* δ-tantalum mononitride in Fm-3m, no. 225: PBE electronic density of states near the Fermi level (within about 0.2 eV) 0.420 states/eV per atom
* CdTe2 in Pa-3: PBEsol (remark: without LO-TO splitting) highest Γ-point phonon frequency 177 cm-1
* tetragonal molybdenum dioxide: PBE lattice parameter a 4.668 Å, c lattice constant 3.196 Å, mass per unit volume 6.100 g/cc, mean nearest-neighbour distance 2.013 Å; vs experiment: a = 4.847, c = 2.814 Å (diffraction); MoO2 (monoclinic, P21/c): density 6.34 g/cm³
* Zr3VC2N2 in R3m, no. 160: PET-OMAD-S (machine-learned potential) VRH shear modulus G 149.2 GPa, Young's modulus (Voigt–Reuss–Hill average) 370.1 GPa, elastic stiffness coefficient c11 423.6 GPa, elastic stiffness coefficient c12 126.7 GPa, elastic stiffness coefficient c13 161.3 GPa, elastic stiffness coefficient c33 396.6 GPa
* TaV3Pd2C in Fd-3m, no. 227: PBE largest local spin magnetic moment μ_spin 0.000 μ_B
* SnGeSi14 in P-42m, no. 111: PBEsol minimum optical phonon frequency ω_min at the Γ point (imaginary modes negative) 81.55 cm-1
* Ti3V2N5 in Immm, no. 71: r²SCAN electronic density of states near the Fermi level (within about 0.2 eV) 0.633 states/eV per atom
* Pt3NiGeSi3 in Pm, no. 6: LDA (remark: doubtful: it includes the strain energy of another functional's geometry) E_form -0.62 eV atom⁻¹
* Sn2GeSi in Pmm2, no. 25: PBEsol lattice parameter a 4.230 Å, b-axis lattice constant 4.286 Å, c lattice constant 6.086 Å, mass per unit volume 5.090 g/cc, mean nearest-neighbour distance 2.551 Å, minimum first-shell coordination distance d_min of Sn 2.598 Å
* SnSi3C2Ge2 in P3m1, no. 156: PET-OMat-S (machine-learned potential) bulk modulus B 94 GPa
* B7N2P3As2 in Imm2, no. 44: GFN1-xTB (tight binding) (remark: without LO-TO splitting) highest Γ-point phonon frequency 880 cm-1
* BaSrCuO3 in Imm2, no. 44: SevenNet-0+D3(BJ) (machine-learned potential) average volume per atom 15.9 Å³ per atom
* KC in I41/acd, no. 142: PBEsol elastic stiffness coefficient c33 38.52 GPa, elastic stiffness coefficient c44 6.87 GPa, Poisson's ratio from the Hill-averaged bulk and shear moduli 0.322, speed of sound (longitudinal, polycrystalline) 4.458 km/s, v_t (polycrystal) 2.283 km/s, Debye temperature from elastic wave velocities 259.5 K
* CaIn2Al2 in Imm2, no. 44, same cell size and shape as BaIn2Al2: PBEsol computed band gap 0.00 eV
* Ag2CuAl in I-4m2, no. 119: AM05 electronic density of states near the Fermi level (within about 0.2 eV) 0.308 states/eV per atom, average Fermi velocity 10.15 10⁵ m/s
* TiNiAl2 in I4/mmm, no. 139, +3% strain applied along the [001] axis: PBE computed band gap 0.00 eV